{"formula": "Mg2SiO4", "sg": "Fd-3m", "case": "-2.4% biaxial strain in the (001) plane", "xc": "MACE-MPA-0+D3(BJ) (machine-learned potential)", "volume [Å³/atom]": 9.2, "experimental value": "unstrained Mg2SiO4 (Fd-3m): volume = 9.36 Å³/atom (diffraction)"}
{"formula": "SnCd3Te4", "sg": "I-42m, no. 121", "xc": "PET-OMAD-S (machine-learned potential)", "volume [Å³/atom]": 36.8}
{"formula": "NiAl", "sg": "P213, no. 198", "xc": "r2SCAN meta-GGA", "volume [Å³/atom]": 12.0, "experimental value": "NiAl (Pm-3m): volume = 11.96 Å³/atom (diffraction)"}
{"formula": "ZrSi2O6", "sg": "P-31m, no. 162", "xc": "r2SCAN meta-GGA", "volume [Å³/atom]": 9.4}